Calculated properties

CaPb<sub>4</sub>S<sub>5</sub> in Immm, no. 71, point defect V<sub>S</sub><sup>0</sup> (site 1 of 3), 30-atom cell, from the pure elements / WC (remark: doubtful: it includes the strain energy of another functional's geometry) / formation energy 2.97 eV
ScPtPd<sub>2</sub> in P4/mmm, no. 123, point defect V<sub>Pt</sub><sup>0</sup>, 32-atom cell / hybrid DFT (HSE06) / density of states within about 0.4 eV of the Fermi level 0.437 states/eV per atom
tantala (Ta<sub>2</sub>O<sub>5</sub>) in Cmmm, no. 65, point defect P<sub>i</sub><sup>0</sup>, 28-atom cell, from the pure elements / DFT (PBEsol) / formation energy 2.66 eV
RbZnP in P63/mmc, (11-20) surface, 10.1 Å film / DFT (LDA) (remark: doubtful: it includes the strain energy of another functional's geometry) / surface energy 0.63 J/m2
CaTiF6 in Fm-3m, (001) surface, 12.3 Å film / DFT (r2SCAN) / electron affinity 4.65 eV
BaAg<sub>2</sub>GeS<sub>4</sub> in I222, no. 23 / DFT (r2SCAN) / lattice constant a 6.744 Å / lattice constant b 7.035 Å / lattice constant c 8.060 Å
CoRh<sub>2</sub>Se<sub>4</sub> in Fd-3m, no. 227 / BEEF-vdW / density of states within about 0.4 eV of the Fermi level 0.644 states/eV per atom
Zr<sub>3</sub>Co<sub>2</sub>In<sub>3</sub> in P31m, no. 157, point defect In<sub>Co</sub><sup>0</sup>, 24-atom cell / DFT (LDA) / density of states within about 0.4 eV of the Fermi level 0.585 states/eV per atom
Pd<sub>4</sub>Ni<sub>2</sub>Ge<sub>2</sub>Si(010) slab in Amm2, no. 38, 5.4 Å film / hybrid DFT (HSE06) (remark: doubtful: it includes the strain energy of another functional's geometry) / surface energy 1.67 J/m2
silver tricyanomethanide (AgC<sub>4</sub>N<sub>3</sub>) in Ima2, no. 46 / HSE06+D3 / lattice constant a 7.899 Å / lattice constant b 10.27 Å / lattice constant c 6.353 Å [measured: a = 8.008, b = 10.072, c = 6.228 Å (single crystal, 250 K, single-crystal X-ray diffraction, on the paper's own axes)]
elpasolite Cs<sub>2</sub>NaCeCl<sub>6</sub>, point defect Ba<sub>Cs</sub>, 1 in 8 / DFT (r2SCAN) / net spin moment of the cell 5 μB / largest spin moment on one atom 1.202 μB
In2Ga2N3As in Cm, (010) surface, 6.8 Å film / DFT (PBEsol) / electron affinity 4.49 eV
Hf<sub>2</sub>Ni<sub>12</sub>P<sub>7</sub> in P-6, no. 174, point defect Zr<sub>Hf</sub> (18-fold site), 1 in 4 / r2SCAN+SOC / density of states within about 0.4 eV of the Fermi level 0.447 states/eV per atom
HfNi2Si2 in I4/mmm, K substituting for Hf, 1 in 5 / DFT (r2SCAN) / lattice constant a 3.801 Å / lattice constant c 9.543 Å / mean distance from the doped site to its 16 nearest neighbours 3.018 Å / change in volume per atom 3.342 %
HInO2 in P213, Pb substituting for In, 1 in 8 / r2SCAN+rVV10 / net spin moment of the cell 0.946 μB / largest spin moment on one atom 0.183 μB
InGa<sub>3</sub>AlP<sub>5</sub>(010) slab in Cm, no. 8, 7.8 Å film / DFT (r2SCAN) / calculated smallest direct gap 1.606 eV
Cd<sub>2</sub>ZnS<sub>3</sub>(010) slab in Pmn2<sub>1</sub>, no. 31, 12.1 Å film / DFT (PBEsol) / surface energy 0.45 J/m2
Na<sub>3</sub>Ca<sub>2</sub>BiO<sub>6</sub>(001) slab in Fddd, no. 70, 10.0 Å film / hybrid DFT (HSE06) / electron affinity 1.92 eV
SrNi<sub>2</sub>TeO<sub>6</sub> in R3, no. 146 / DFT (r2SCAN) / largest spin moment on one atom 1.630 μB
bismuth niobate (BiNbO<sub>4</sub>) in C2/c, no. 15, (010) slab, 11.2 Å film / HISS+SOC / ionization potential 8.72 eV
V<sub>3</sub>Au<sub>2</sub> in I4/mmm, no. 139, point defect Vac<sub>Au</sub><sup>0</sup>, 25-atom cell / DFT (r2SCAN) / mean outward shift of the defect site's first shell of neighbours -0.054 Å / largest shift of a host atom 0.111 Å
Rb5Cl4I in C2/m, (100) surface, 6.8 Å film / LAK (remark: doubtful: it includes the strain energy of another functional's geometry) / surface energy 0.37 J/m2
Mg3Ir2Cu in Cmmm, (100) surface, 8.6 Å film / DFT (r2SCAN) / surface energy 1.56 J/m2
Mg<sub>3</sub>Cd<sub>3</sub>S<sub>5</sub>Se in Pm, no. 6, point defect Cd<sub>Mg</sub><sup>0</sup> (site 2 of 3), 24-atom cell, from the pure elements / SCAN (remark: doubtful: it includes the strain energy of another functional's geometry) / formation energy 1.75 eV